First-principles data

Compound  Space group  measured  Theory  Remark  Isotropic shear modulus [GPa]  Isotropic Young's modulus [GPa]  Isotropic Poisson's ratio  Elastic constant C11 [GPa]  Elastic constant C12 [GPa]  Elastic constant C13 [GPa]
half-Heusler LaPdBi  -  Young's modulus = 83 GPa (half-Heusler, polycrystal, PEM)  AM05  -  36.3  94.4  0.299  139  47.6  47.6
β-FeB  Pnma  Young's modulus = 343 GPa (298 K), Poisson's ratio = 0.15  rVV10  -  141  364  0.290  378  243  194
post-perovskite CaIrO3  -  -  revPBE  -  68.1  177  0.300  354  77.9  56.1
ceria (CeO2)  Fm-3m  shear modulus = 82.7 GPa (cubic fluorite, ceramic, ultrasonic shear sound speed and XRD density), Young's modulus = 249 GPa (fluorite, polycrystal, 298 K), Poisson's ratio = 0.3 (fluorite, 298 K), C11 = 403 GPa (Brillouin scattering), C12 = 105 GPa (Brillouin scattering)  MS2  -  79.0  209  0.320  363  107  107
CdSiP2  I-42d  -  SCAN  -  44.0  113  0.280  130  60.7  68.0
β-GaS  P63/mmc  C11 = 157 GPa (β, single crystal, Brillouin scattering), C12 = 33 GPa, C13 = 15 GPa (295 K, ultrasound)  r2SCAN meta-GGA  -  17.2  42.2  0.225  117  29.4  4.9
cubic RbBH4  F-43m  -  HSE06+D3  -  9.08  22.8  0.257  40.3  3.4  3.4
neighborite (NaMgF3)  -  shear modulus = 46.7 GPa (single crystal, Brillouin spectroscopy)  BLYP  -  40.3  101  0.248  126  39.0  43.0
CsCl-type CsI  Pm-3m  shear modulus = 7.1 GPa (cubic, polycrystal, 293 K), Young's modulus = 18 GPa (cubic, polycrystal, 293 K), Poisson's ratio = 0.255 (CsCl type, 286 K, Hill average from single-crystal constants, ultrasonic pulse), C11 = 24.6 GPa (CsCl structure, 298 K, adiabatic), C12 = 6.6 GPa (293 K)  rVV10  -  8.84  22.3  0.258  27.3  9.3  9.3
cubanite (CuFe2S3)  Pnma  -  PBE+D3  D3 may have made this false  20.0  54.6  0.368  117  58.9  50.6
rock-salt BaO  -  shear modulus = 36.7 GPa (rock salt, 280 K, adiabatic, Hill average of single-crystal constants, ultrasonic pulse), Poisson's ratio = 0.287 (rock salt, 296 K, adiabatic, Hill average of single-crystal constants, ultrasonic pulse), C11 = 122 GPa (cubic, single crystal, 298 K), C12 = 48.1 GPa (single crystal, 293 K, ultrasonic)  optB86b-vdW  -  37.9  97.6  0.287  136  46.4  46.4
cubic Hf3N4  I-43d  -  B3LYP  -  69.9  183  0.310  292  95.6  95.6
chalcopyrite ZnSnAs2  -  Young's modulus = 98 GPa  r²SCAN+rVV10  -  35.6  90.3  0.268  95.4  49.5  49.0
NaMnF3  Pnma  -  DFT (PBE)  -  25.1  66.1  0.315  106  40.7  47.4
karrooite (MgTi2O5)  -  Young's modulus = 241 GPa (polycrystal)  revTPSS  -  74.1  194  0.308  313  149  106
pyrochlore Yb2Ti2O7  -  -  r2SCAN meta-GGA  -  110  280  0.270  366  122  122
SrGeO3  Pm-3m  -  r²SCAN+rVV10  -  140  340  0.214  343  126  126
half-Heusler TiNiSn  F-43m  shear modulus = 67.5 GPa (half-Heusler, isotropic polycrystal, printed as c44, RUS), Young's modulus = 171.6 GPa (half-Heusler, polycrystal, RUS), Poisson's ratio = 0.271 (half-Heusler, polycrystal, hot-pressed)  revPBE  -  65.6  166  0.266  210  72.4  72.4
rhombohedral V2O3  -  shear modulus = 80.18 GPa (α-Al2O3 type (trigonal), single crystal, 273 K, Hill average, ultrasonic pulse), Poisson's ratio = 0.294 (α-Al2O3 type (trigonal), single crystal, 298 K, Hill average, ultrasonic pulse), C11 = 265 GPa (high-temperature metallic phase, 298 K), C12 = 71 GPa (trigonal, single crystal, 293 K, ultrasonic), C13 = 148 GPa (trigonal, single crystal, 293 K, ultrasonic)  B3LYP  -  93.6  245  0.309  341  146  152
PdH  Fm-3m  -  HSE06 hybrid DFT  -  43.7  122  0.392  217  174  174
Ti3AlC2 MAX phase  -  shear modulus = 124 GPa (295 K, pulse-echo ultrasound), Young's modulus = 260 GPa (polycrystal, nanoindentation), Poisson's ratio = 0.2  vdW-DF-cx  -  133  315  0.184  369  79.7  74.5
ZrNiSn half-Heusler  -  shear modulus = 85 GPa (half-Heusler, isotropic polycrystal, printed as c44, RUS), Young's modulus = 187.7 GPa (half-Heusler, polycrystal, hot-pressed, RUS), Poisson's ratio = 0.249 (half-Heusler, polycrystal, hot-pressed)  optB88-vdW  -  71.9  181  0.256  233  68.8  68.8
spinel CdCr2Se4  Fd-3m  -  vdW-DF3-opt2  -  24.3  65.6  0.348  92.6  61.5  61.5
rutile MnF2  P42/mnm  shear modulus = 30.84 GPa (rutile, 298 K, Hill average from single-crystal elastic constants, resonance), Poisson's ratio = 0.346 (rutile, 298 K, Hill average from single-crystal elastic constants, ultrasonic pulse), C11 = 102.4 GPa (rutile, single crystal, 300 K, ultrasonic velocity), C12 = 79.7 GPa (295 K, average of earlier room-temperature measurements), C13 = 70.9 GPa (295 K, average of earlier room-temperature measurements)  revPBE  -  26.5  71.1  0.340  87.0  62.8  60.6